ordered KTa0.75Nb0.25O3 in Im-3m
functional: DFT (LDA)
calculated E_gap: 1.86 eV

GaSnSb in P-3m1, -1.5% uniaxial strain along [1-100]
functional: DFT-PBEsol
average DOS within approximately ±0.2 eV of the Fermi level: 0.055 states/eV per atom
strain energy per atom: 1.295 meV/atom
longitudinal stress in uniaxial tension (+) or compression (−): -0.892 GPa

Ge2Si2Y in P-3m1
functional: DFT-r2SCAN
volume: 20.1 Å^3/atom

antifluorite magnesium silicide, (111) biaxial strain, ε∥ = +2%, ε⊥ = 0
functional: DFT-r2SCAN
calculated direct band gap: 2.164 eV
measured: unstrained Mg2Si (Fm-3m): smallest direct gap 2.17 eV (roughly, at 77 K, by reflectivity)